Calculated properties

Crystal	Symmetry	Case	Functional	Remark	Result	observed
V	-	(0001) surface slab, approximately 11 Å thick	DFT (PBEsol)	-	a 4.186 angstrom; ⟨dNN⟩ 2.414 angstrom; thickness t measured between outermost atomic centres 9.581 angstrom	-
Bi₈Ni₃La₄	P4̄m2, tetragonal	Pb at the Bi position (site 2 of 4), substitution level 1/16	r2SCAN meta-GGA	-	a 4.579 angstrom; lattice constant c 19.97 angstrom; average nearest-neighbor distance at the 8-coordinate dopant site 3.393 angstrom; ΔV_atom/V_atom -0.076 %	-
Na5Co2S4Br	Imm2	Sb substituting for S, 1 in 12	r2SCAN meta-GGA	-	a 9.143 angstrom; lattice parameter b 9.197 angstrom; lattice constant c 6.271 angstrom; average nearest-neighbor distance at the 2-coordinate dopant site 2.516 angstrom; ΔV_atom/V_atom 2.798 %	-
CoTeI	C2/m, monoclinic	-	r2SCAN+rVV10	-	a 14.21 angstrom; lattice parameter b 3.743 angstrom; lattice constant c 6.639 angstrom; crystal density 6.662 g/cm³; ⟨dNN⟩ 2.555 angstrom; interaxial angle β in the conventional cell 117.8 °	-
L12 AuCu3	Pm-3m	Mg substituting for Cu, 4.17% Mg	r2SCAN meta-GGA	-	a 3.752 angstrom; average nearest-neighbor distance at the 12-coordinate dopant site 2.697 angstrom; ΔV_atom/V_atom 1.475 %	-
Ti3SeO8	P1	N substituting for O (site 3 of 8), 1 in 24	HSE06 hybrid DFT	-	a 5.082 angstrom; lattice parameter b 5.358 angstrom; lattice constant c 6.223 angstrom; average nearest-neighbor distance at the 2-coordinate dopant site 1.923 angstrom; ΔV_atom/V_atom 0.054 %	-
Bi₂Hf₄SbP	P3̄m1, trigonal	Ga at the Sb position, substitution level 1/4	r2SCAN meta-GGA	-	a 3.942 angstrom; lattice constant c 13.54 angstrom; average nearest-neighbor distance at the 6-coordinate dopant site 2.661 angstrom; ΔV_atom/V_atom -1.147 %	-
SbAsTe₃	C2/m, monoclinic	-	HSE06+D3	-	a 14.63 angstrom; lattice parameter b 4.122 angstrom; lattice constant c 10.32 angstrom; crystal density 6.231 g/cm³; ⟨dNN⟩ 2.780 angstrom; interaxial angle β in the conventional cell 97.12 °	-
OsCs₂O₂Cl₄	I4/mmm, tetragonal	S at the Cl position, doped with 25% sulfur	HSE06 hybrid DFT	doubtful	a 7.340 angstrom; lattice constant c 10.25 angstrom; ΔV_atom/V_atom 0.208 %	-
Zn₂HfY	P4/mmm, tetragonal	Li at the Zn position, substitution level 1/16	r2SCAN meta-GGA	-	a 3.399 angstrom; lattice constant c 6.907 angstrom; average nearest-neighbor distance at the 13-coordinate dopant site 3.097 angstrom; ΔV_atom/V_atom 0.351 %	-
ZnHgSe₂	I4̄2d, tetragonal	-	r2SCAN meta-GGA	-	a 5.944 angstrom; lattice constant c 11.70 angstrom	-
VCl₂I	Amm2, orthorhombic	-	r2SCAN+D3(BJ)	-	a 6.083 angstrom; lattice parameter b 11.95 angstrom; lattice constant c 6.395 angstrom	-
ZrTiSn	P4/nmm	Na substituting for Zr, 1 in 8	r2SCAN meta-GGA	-	a 4.079 angstrom; lattice constant c 7.665 angstrom; average nearest-neighbor distance at the 5-coordinate dopant site 2.971 angstrom; ΔV_atom/V_atom 1.394 %	-
Zn₁₂Hg₃S₃As₂Se₁₀	Cm, monoclinic	near pair	r2SCAN meta-GGA	-	a 6.913 angstrom; lattice parameter b 11.98 angstrom; lattice constant c 16.97 angstrom; shortest As–As distance 3.990 angstrom	-
ZnTe	P63mc	-	r2SCAN meta-GGA	-	a 4.315 angstrom; lattice constant c 14.16 angstrom; crystal density 5.612 g/cm³; ⟨dNN⟩ 2.644 angstrom; shortest interatomic distance 2.642 angstrom	ZnTe (sphalerite type, F-43m): density = 5.641 g/cm³ (298 K, X-ray diffraction)
KMnF4	P21/c	-	r2SCAN meta-GGA	-	a 5.744 angstrom; lattice parameter b 7.670 angstrom; lattice constant c 7.722 angstrom	a = 5.789 Å (291 K, neutron powder diffraction, on the paper's own axes)